DFT results

| compound | space group | system | measured | functional | atomic volume [Å3/atom] |
|---|---|---|---|---|---|
| TaNb<sub>3</sub>P<sub>4</sub> | C2 | uniaxial [100] strain of -1% | - | DFT-LDA | 15.2 |
| HfPd<sub>4</sub>AuZn<sub>2</sub> | R-3m | - | - | SevenNet-l3i5 (machine-learned potential) | 16.1 |
| B2 TiAu | - | - | volume 17.23 Å³/atom (diffraction) | DFT (PBE) | 17.5 |
| CoFe | Pm-3m | +3% uniaxial strain along [111] | unstrained CoFe (Pm-3m): volume 11.66 Å³/atom (diffraction) | EAM (force field) | 11.6 |
| ferroelectric LiTaO3 | R3c | - | volume 10.57 Å³/atom (293 K, diffraction) | LAK | 10.7 |
| InAl<sub>4</sub>P<sub>5</sub> | R3m | - | - | GFN1-xTB (tight binding) | 22.5 |
| MgPbSe<sub>2</sub> | R3m | - | - | RPBE | 35.2 |
| HfSiW<sub>2</sub>O<sub>10</sub> | Pmm2 | - | - | PET-OMat-S (machine-learned potential) | 12.9 |
| ZrCuSi<sub>2</sub> | P4/nmm | - | - | DFT (PBEsol) | 15.1 |
| 1T-TiS2 | P-3m1 | - | volume 18.96 Å³/atom (diffraction) | DFT-LDA | 17.2 |
| V<sub>2</sub>HfCN<sub>2</sub> | P3m1 | - | - | MACE-MPA-0 (machine-learned potential) | 9.8 |
| Sn<sub>3</sub>Ge<sub>5</sub>C<sub>2</sub> | Imm2 | -3% (001) biaxial strain | - | DFT (PBE) | 21.2 |